MnCsSb [P4/nmm, No. 129] by TASK -> maximum local spin moment 4.322 μ_B; vs experiment: ordered moment = 4.31 μB (for Mn, at 10 K, by neutron diffraction)
C₆H₆In₂F₂Se₄ [P1̄, No. 2], at 1 GPa by HSE06+D3 (remark: doubtful) -> m_h* (harmonic average over directions) 2.563 mₑ
Zn₃Pb₃S₂Se₄ [Cm, No. 8] by DFT (r2SCAN) -> m_h* (harmonic average over directions) 0.587 mₑ
TiNi2Ga [P4/mmm], +0.8% biaxial strain in the (001) plane by DFT (r2SCAN) -> a 3.046 Å, length of lattice vector c 5.530 Å, density 7.605 g/cc, average distance from each atom to its closest neighbor 2.553 Å, distance from nickel to the closest atom in its first coordination shell 2.546 Å, maximum first-shell bond length around nickel 3.046 Å
Ni₂Cr₃ [P4/mmm, No. 123] by DFT (PBEsol) (remark: doubtful) -> bulk modulus B 186 GPa
Hf₂CSe MAX phase by HSE03 -> calculated electronic band gap 0.00 eV
Al₅Mo [R32, No. 155] by hybrid DFT (HSE06) (remark: without LO-TO splitting) -> highest-frequency Γ mode without LO–TO splitting 411 1/cm
Pt₉CrTi₂ [P4/mmm, No. 123], (110) biaxial strain, ε = -2% by MACE-MPA-0 (machine-learned potential) -> strain-induced change in total energy 16.63 meV per atom, mean in-plane stress σ_∥ (positive = tensile) -8.756 GPa
ZnAg₂SiS₂Te₂ [C2, No. 5] by DFT (r2SCAN) -> strong optical absorption onset E_onset at 10 μm⁻¹ 2.426 eV, optical reflectivity at a wavelength of 589 nm 27.74 %, index of refraction at 589 nm 3.197, extinction coefficient at 589 nm 0.286, index of refraction at 193 nm 2.035, extinction coefficient at 193 nm 1.926
AgCu4NiSn2 [Pmm2], -1% uniaxial strain along [010] by DFT (r2SCAN) -> maximum first-shell bond length around silver 2.989 Å, mean lateral strain ε_lat 0.324 %
AuNa₂K₃O₂Te [P4̄m2, No. 115], (001) biaxial strain, ε = +2% by DFT-LDA -> m_e* 1.04 mₑ
GaCuO₂ [C2, No. 5] by MACE-MPA-0 (machine-learned potential) (remark: doubtful) -> ΔE_f -1.33 eV/atom
Pb₃SnCo₈Mn₄ [Pm3̄m, No. 221], ε_[001] = +0.8%, uniaxial by MACE-MPA-0 (machine-learned potential) -> cell volume per atom 14.3 Å^3/atom
Sn₃SeTe₂ [P3̄m1, No. 164], using the Ge₃SeTe₂ cell parameters by rev-vdW-DF2 (remark: doubtful: differences from other cells or methods may come from unequal k-meshes, smearings or other settings) -> Voigt–Reuss–Hill shear modulus 31.26 GPa, Hill Young's modulus E_H 83.63 GPa, elastic constant C11 127.7 GPa, elastic constant C12 42.62 GPa, elastic constant C13 83.72 GPa, elastic constant C33 104.7 GPa
CrAgBaTe₃ [P2₁/m, No. 11], ferromagnetic (010) planes stacked antiferromagnetically by MS1 -> magnetic moment 0.00 μB/atom
NiTa₃ [Cmmm, No. 65], at 8 GPa by DFT (r2SCAN) -> average DOS within approximately ±0.2 eV of the Fermi level 0.923 states/eV per atom, ⟨v_F⟩ 3.949 10⁵ m/s
AtBr2F [Cmc21] by TASK -> m_e* 1.04 mₑ
SnLi₈SiO₈ [Amm2, No. 38] by GW (G₀W₀@HSE06) -> calculated E_g (direct) 6.860 eV
ordered Ta₀.₅Nb₀.₅Zn₃ [P4/mmm, No. 123] by DFT-LDA -> average DOS within approximately ±0.2 eV of the Fermi level 0.341 states/eV per atom
Al₂Ru₃Si [Cmmm, No. 65] by optB86b-vdW (remark: doubtful: it includes the strain energy of another functional's geometry) -> ΔE_f -0.67 eV/atom
IrY₄S₃ [Cmmm, No. 65] by TM (remark: doubtful: it includes the strain energy of another functional's geometry) -> ΔE_f -1.73 eV/atom
rock salt NpS, (001) biaxial strain, ε = +1.6% by HSE12s (remark: doubtful: the cells may be in different spin or electronic states, so their differences needn't come from the stated change) -> average DOS within approximately ±0.2 eV of the Fermi level 1.058 states/eV per atom, spin polarisation of the electronic states near the Fermi level 67.88 %, maximum local spin moment 3.693 μ_B, strain-induced change in total energy -23.11 meV per atom, mean in-plane stress σ_∥ (positive = tensile) 1.461 GPa; vs experiment: unstrained NpS (Fm-3m): ordered moment = 0.9 μB (for Np, 4.2 K)
Ga₂AlHf [P4/mmm, No. 123] by MACE-MPA-0 (machine-learned potential) -> elastic constant C44 57.57 GPa, Poisson's ratio from the Hill-averaged bulk and shear moduli 0.314, longitudinal acoustic velocity (polycrystalline average) 4.522 km/s, v_t (polycrystal) 2.357 km/s, Debye temperature from elastic constants 305.8 K
YbNiIn2 [Cmcm] by DFT (r2SCAN) -> a 4.280 Å, cell parameter along the b axis 10.28 Å, length of lattice vector c 7.533 Å, density 9.244 g/cc, average distance from each atom to its closest neighbor 2.714 Å, distance from indium to the closest atom in its first coordination shell 2.657 Å; vs experiment: a = 4.307, b = 10.33, c = 7.581 Å (diffraction, on the paper's own axes)
Ga₃Ca₃Si₂SbO₁₄ [P321, No. 150], biaxially strained by +3% in the (0001) plane, cell otherwise fixed by hybrid DFT (HSE06) -> calculated E_g (direct) 5.253 eV, m_h* (harmonic average over directions) 3.420 mₑ, strain-induced change in total energy 15.24 meV per atom, mean in-plane stress σ_∥ (positive = tensile) 6.385 GPa
ordered Hf₂In₀.₅Al₀.₅ [Cmmm, No. 65] by DFT (PBEsol) -> average DOS within approximately ±0.2 eV of the Fermi level 0.437 states/eV per atom
C₁₀H₁₈Br₂N₄S₂Sn [P1̄, No. 2], at 2 GPa by rVV10 -> calculated E_g (direct) 3.231 eV
EuAg4Sn [F-43m] by PET-OMat-S (machine-learned potential) -> ΔE_f -0.28 eV/atom
Sb₄TeSe₃Cl₄ [P3m1, No. 156] by HSE06+D3 -> cell volume per atom 30.1 Å^3/atom
Gd₂CN₂O₂ [P3̄m1, No. 164], (0001) biaxial strain, ε = +1.5% by DFT (PBEsol) -> a 3.809 Å, length of lattice vector c 8.068 Å, density 6.330 g/cc, average distance from each atom to its closest neighbor 1.825 Å, distance from carbon to the closest atom in its first coordination shell 1.234 Å, maximum first-shell bond length around carbon 1.234 Å; vs experiment: unstrained Gd2CN2O2 (P-3m1): a = 3.781 Å (powder X-ray diffraction)
V₂SrO₄ [Cmcm, No. 63] by DFT (PBEsol) -> cell volume per atom 10.9 Å^3/atom
Nb2Ni2GeSi [Pmc21] by PET-OMat-S (machine-learned potential) -> bulk modulus B 194 GPa